| Crystal | Symmetry | Case | expt. | Method | Remark | Result |
|---|---|---|---|---|---|---|
| Mn2BaSb2 | I4/mmm, No. 139 | (101)-oriented surface, 4.2 Å film | - | DFT-r2SCAN | not the ground state; doubtful: it includes the strain energy of another functional's geometry | E_surf 0.64 J m⁻² |
| LiNa3S4 | P-6m2, No. 187 | - | - | DFT (LDA) | - | electron effective mass m* 0.39 m_0 |
| Mo2S3Se | P-3m1, No. 164 | - | Mo2S3Se (alloy, P63/mmc): optical gap 1.79 eV (1 layer, photoluminescence) | SCAN | - | computed widest gap in the density of states around E_F 0.687 eV; computed E_gap (HOMO-LUMO) 0.687 eV |
| InAuSe2 | - | two-dimensional crystal | - | DFT-PBEsol | - | computed E_gap (HOMO-LUMO) 0.000 eV |
| Zn3MgO4 | Cm, No. 8 | manganese at the zinc position (site 3 of 3), 1 in 18 | - | DFT-PBEsol | - | cell parameter a 11.80 Å; unit cell dimension b 3.254 Å; unit cell dimension c 5.607 Å; average distance from the dopant site to its 4 nearest neighbors 2.018 Å; lattice volume change on a per-atom basis 0.381 % |
| TiSnS4 | P-3m1, No. 164 | vanadium at the titanium position, 1 in 4 | - | DFT (LDA) | - | maximum local spin moment 0.884 μ_B |
| GeCN2O | Cc, No. 9 | - | - | DFT-r2SCAN | - | electron effective mass m* 0.68 m_0 |
| WCr | Pm-3m, No. 221 | - | - | DFT-r2SCAN | doubtful | average DOS within approximately ±0.4 eV of the Fermi level 0.477 states/eV per atom; direction-averaged Drude plasma frequency 4.837 eV; orientationally averaged ρλ figure of merit 12.62 10⁻¹⁶ Ω m²; mixing enthalpy (reference states: Cr and W, both in space group Im-3m) 14.68 meV atom⁻¹ |
| WSSe | R3m, No. 160 | two-dimensional crystal, 1 layer | - | PBE+D3(BJ) | doubtful | IP 5.73 eV |
| Fe9Y2Gd | R3m, No. 160 | - | - | DFT-r2SCAN | - | computed bandgap energy 0.00 eV |
| Cd4SeS3 | P-43m, No. 215 | - | - | DFT (LDA) | - | cell volume per atom 25.2 Å³/atom |
| SnMg2S3 | P-3m1, No. 164 | (10-10)-oriented surface, 6.6 Å film | - | r²SCAN+D3(BJ) | - | IP 5.99 eV |
| Bi2Te3 | R-3m, No. 166 | two-dimensional crystal, 2 layers | - | PBE+D3 | - | cleaving energy 0.36 J m⁻² |
| MnB2 | P6/mmm, No. 191 | (11-20)-oriented surface, 4.5 Å film | - | DFT-PBE | not the ground state | net magnetic moment μ 0.67 μB/atom |
| As | - | two-dimensional crystal | - | DFT-PBEsol | doubtful: the cell's symmetry or starting geometry may have kept it from a lower structure | cell parameter a 3.698 Å; unit cell dimension b 4.426 Å; vertical height h between the lowest and highest atoms 2.402 Å |
| NiAg | Pm-3m | (110) surface, 4.2 Å film | - | EAM (force field) | - | E_surf 1.07 J m⁻² |
| Hf3CN2 | P-3m1, No. 164 | sulfur at the nitrogen position, 1 in 8 | - | DFT-r2SCAN | - | average DOS within approximately ±0.4 eV of the Fermi level 0.243 states/eV per atom |
| AlGa4As2P2Sb | Cm, No. 8 | - | - | r²SCAN+SOC | doubtful: it includes the strain energy of another functional's geometry | formation enthalpy -0.44 eV atom⁻¹ |
| NbTaLi2O6 | R3, No. 146 | neutral lithium-on-niobium antisite, 40-atom cell, from the pure elements | - | DFT-PBE | - | energy of formation 12.71 eV |
| In4Al2As5Sb | Cm | neutral As vacancy (site 4 of 5), 36-atom cell | - | DFT-HSE06 | doubtful | net spin magnetization integrated over the cell 1 μ_B |
| rutile GeO2 | P42/mnm | (110) surface, 12.5 Å film | bulk GeO2 (rutile, P42/mnm): band gap 4.68 eV (10 K, optical absorption) | DFT-PBEsol | - | computed E_g (direct) 1.502 eV |
| In3La | Pm-3m, No. 221 | neutral indium-on-lanthanum antisite, 32-atom cell | - | DFT-PBE | - | average DOS within approximately ±0.4 eV of the Fermi level 0.545 states/eV per atom |
| Si7C2Ge5 | R3m, No. 160 | bismuth at the germanium position (site 4 of 5), 1 in 15 | - | revTPSS | - | average DOS within approximately ±0.4 eV of the Fermi level 0.142 states/eV per atom |
| CaF2-type CoSi2 | - | - | - | DFT (LDA) | - | average DOS within approximately ±0.4 eV of the Fermi level 0.346 states/eV per atom |